Ga2Sb2Te5 [P-3m1, #164] by rev-vdW-DF2 => volumetric mass density 5.83 g/cc, energy above the convex hull of competing phases 113 meV/atom, total density of states (TDOS) at EF 0.41 per eV per atom
Li2CeMnO4 [I-4m2] by r2SCAN+U => bulk modulus K 97 GPa
Ruddlesden-Popper Sr2HfO4 [I4/mmm, #139] by r2SCAN meta-GGA => magnetic moment per atom 0.00 μ_B/atom
Li2NiSnO4 [I-4m2, #119] by r2SCAN meta-GGA => volumetric mass density 5.59 g/cc, energy above the convex hull of competing phases 11 meV/atom, E_coh 4.61 eV atom⁻¹
TbSnO3Cl [C2/m, #12] by HSE06 hybrid DFT (remark: 4f levels left out) => computed Eg 4.92 eV
ZnGa10O16 [R3m, #160] by r2SCAN meta-GGA => volumetric mass density 6.01 g/cc, energy above the convex hull of competing phases 22 meV/atom, E_coh 4.79 eV atom⁻¹
AgMg15Si16O48 [Cmm2, #35] by HSEsol (remark: the magnetic order is undecided) => magnetic moment per atom 0.01 μ_B/atom
Nb4Ni5Sn5 [I-4] by HSE06 hybrid DFT => computed minimum direct band gap 0.92 eV, computed SOC-corrected band gap 0.68 eV
zircon-type ScPO4 [I41/amd, #141] by derived from HSE06, and from the study of doping limits (r2SCAN, against HSE06's band edges) => energy span from the hole-doping limit to the electron-doping limit 4.83 eV
Tl2ZnCl8 [C2/m] by the study of doping limits (r2SCAN+rVV10, against HSE06's band edges) => upper limit of the Fermi level under n-type doping, measured down from the CBM 0.42 eV, p-type pinning energy relative to the VBM 1.00 eV
SrGa4O7 [C2/c, #15] by HSE06 hybrid DFT => volume per atom 14.3 Å³/atom [measured: volume = 14.11 Å³/atom (diffraction)]
PtGe2 [Pnnm, #58], (101) surface by the study of adsorption in BEEF-vdW (on RPBE's structures) => BEEF-vdW uncertainty in the adsorption energy of CO 0.12 eV
Mn2Pd7Sn3 [P-3m1] by r2SCAN meta-GGA => E_form -0.51 eV atom⁻¹
HoTe3 [Cmcm, #63], (010) surface by r2SCAN+rVV10 => surface energy 0.19 J m⁻²
ScAgGe [P-62m, #189], (10-11) surface by r2SCAN meta-GGA => surface energy 1.34 J m⁻²
MgCdSn2As4 [I-4], Cu on Cd's site by r2SCAN+rVV10, against HSE06's band edges => acceptor ionization energy ΔEA from the valence band edge 0.09 eV, depth ΔE of the deepest defect level from the closer of Ec and Ev 0.09 eV